First-principles data

stannic selenide (SnSe₂) (P6₃/mmc, hexagonal) by rVV10 => formation energy from the elements -0.14 eV atom⁻¹ [experimental value: SnSe2 (P-3m1): formation enthalpy -121.34 kJ/mol, or -0.41919 eV/atom]
Au8Ag3 (C2/m) by r2SCAN => compression modulus 138 GPa
NaCdI3 (R-3) by HSE06 => average electron effective mass 0.28 m_0
C₂F₆Hg₂O₆S₂ (P1̄, triclinic) by rMGGAC (remark: doubtful) => average electron effective mass 5.19 m_0
O₈SnTi₂Zr (P422, tetragonal) by LAK (remark: doubtful) => orientationally averaged effective hole mass (harmonic average) 2.167 m_0
O₆Sr₂UZn (Fm3̄m, cubic) by SevenNet-l3i5 (machine-learned potential) (remark: without LO-TO splitting) => ω_max(Γ) 739 cm^-1
zinc telluride (ZnTe) (R3̄m, rhombohedral) by HSE12s => calculated bandgap energy 1.71 eV [experimental value: ZnTe (F-43m): band gap 2.26 eV (bulk)]
chalcopyrite cadmium germanium diarsenide by PBEsol+D3(BJ) => calculated bandgap energy 0.00 eV [experimental value: band gap 0.57 eV]
FeTa₆V (Fmmm, orthorhombic) by PBEsol => mean atomic volume 16.1 Å³ per atom
MnRu₂ (P3̄m1, trigonal), in the unit cell of Fe₂Mn by r2SCAN => magnetic moment 0.98 μB per atom
As₄Cd₂GeSn (Aem2, orthorhombic) by r2SCAN => total-energy difference E − E(ordered I4̄2m) -3.020 meV per atom
pentacopper silicide (Cu₅Si) (Amm2, orthorhombic) by PET-MAD-S 1.6 (machine-learned potential) (remark: without LO-TO splitting) => ω_max(Γ) 291 cm^-1